Simulation summary

## CoFeHfMn2Si4Zr (P2, no. 3)
PET-OMat-S (machine-learned potential) results
volume: 14.0 Å³/atom

## silver(I) selenide (P-3m1, no. 164)
HSE06 hybrid DFT results
remark: without LO-TO splitting
highest zone-center phonon: 105 cm-1

## 3R-molybdenum disulphide, +3% [11-20] uniaxial strain, lateral dimensions fixed
B3LYP results
calculated band gap: 1.66 eV

## PdNi2AgIn2 (Cmmm)
r2SCAN meta-GGA results
lattice constant a: 5.482 Å
lattice constant b: 9.040 Å
lattice constant c: 4.310 Å
density: 8.727 g/cm³
mean distance to the nearest neighbour: 2.623 Å

## platinum silicide (P4/nmm, no. 129)
HSE06 hybrid DFT results
volume: 14.3 Å³/atom
lab value: PtSi (Pnma): volume 14.95 Å³/atom (diffraction)

## AlLa3O (Pm-3m, no. 221), under +1.12% shear between [110] and [001]
HSE06 hybrid DFT results
calculated band gap: 0.00 eV

## In2AlPSb2 (I-4m2)
r2SCAN meta-GGA results
volume: 30.0 Å³/atom

## BiLi2Rb (Fm-3m, no. 225)
r2SCAN meta-GGA results
formation energy: -0.49 eV/atom